Calculated properties

| compound | space group | case | lab value | functional | V/N [Å³ per atom] |
|---|---|---|---|---|---|
| cubic Nb3Sn | - | - | volume 18.64 Å³/atom (diffraction) | r²SCAN | 18.6 |
| CuCo2AlO4 | C2/m | at p = 12 GPa | - | PET-OMAD-S (machine-learned potential) | 9.2 |
| Ti2CN | R-3m | - | - | PET-MAD-S 1.6 (machine-learned potential) | 9.9 |
| Si2GeSb4 | P2_1/m | - | - | GGA-PBE | 33.0 |
| Au4Ag5Sn3 | P3m1 | - | - | GGA-PBEsol | 18.6 |
| Sn2GeSi | Pmm2 | +0.5% uniaxial strain along [001] | - | MACE-MPA-0 (machine-learned potential) | 28.0 |
| NaBi | P4/mmm | at 0.5 GPa | - | revPBE | 29.5 |
| A15 Nb3Ga | Pm-3n | - | volume 17.21 Å³/atom (diffraction) | GGA-PBEsol | 16.8 |
| Mo2Se3Te | P3m1 | - | - | rev-vdW-DF2 | 21.6 |
| In3AlO6 | R3 | +1.5% biaxial strain in the (11-20) plane | - | r²SCAN | 11.8 |
| Co2PAs | Pmc2_1 | (001)-plane biaxial strain: -3.6% | - | PET-MAD-S 1.6 (machine-learned potential) | 11.7 |
| InN | - | (11-20)-plane biaxial strain: -0.5% | unstrained InN (P63mc): volume 15.39 Å³/atom (diffraction) | GFN1-xTB (tight binding) | 17.3 |